Simulation summary

## strontium zinc oxide SrZnO2 [P4/mmm, No. 123]
r2SCAN results
mean atomic volume: 14 Å³ per atom
experiment: SrZnO2 (Pnma): volume 13.90 Å³/atom (diffraction)

## Rh3Ge2 [P-3m1]
r2SCAN results
mean atomic volume: 15 Å³ per atom

## Al2 Cd3 O12 Si3 [Ia-3d, No. 230]
r2SCAN results
mean atomic volume: 10 Å³ per atom
experiment: volume 10.16 Å³/atom (diffraction)

## C8 Ge1 Lu4 Nb4 Zr2 [P2/m, No. 10]
r2SCAN results
mean atomic volume: 15 Å³ per atom

## nickel indium arsenide Ni3InAs [P-6m2, No. 187]
r2SCAN results
mean atomic volume: 14 Å³ per atom

## Ag2 Hg2 Li1 Mg2 S10 Tl3 [C222, No. 21]
r2SCAN results
mean atomic volume: 25 Å³ per atom

## vanadium sulfide V7S8 [C2/m, No. 12]
r2SCAN results
mean atomic volume: 16 Å³ per atom

## ZrIr intermetallic [Pm-3m, No. 221]
r2SCAN results
mean atomic volume: 18 Å³ per atom
experiment: volume 18.26 Å³/atom (diffraction)

## iridium germanide Ir3Ge7 [Im-3m, No. 229]
r2SCAN results
mean atomic volume: 16 Å³ per atom

## lithium calcium titanium oxide Li2CaTiO4 [Pnma, No. 62]
r2SCAN results
mean atomic volume: 12 Å³ per atom

## nickel niobium fluoride NiNb3F18 [P-1, No. 2]
r2SCAN+rVV10 results
mean atomic volume: 13 Å³ per atom

## BaLa8 intermetallic [C2/m, No. 12]
r2SCAN+rVV10 results
mean atomic volume: 39 Å³ per atom